We ran PBEsol on B3 AlSb and found that its volume is 29 Å3/atom. In the lab, it shows a volume of 28.86 Å³/atom (diffraction).
We ran revPBE+D3(BJ) on anti-CdCl2-type Cs₂O (-1.5% (0001) biaxial strain) and found that its volume is 33 Å3/atom. Experiment gives unstrained Cs2O (R-3m) a volume of 33.10 Å³/atom (diffraction).
We ran PBEsol on InGa3O6 (Cm) (at 9 GPa) and found that its volume is 10 Å3/atom.
We ran MACE-MPA-0 (machine-learned potential) on In₂Al₂P₃Bi (Pm) and found that its volume is 26 Å3/atom.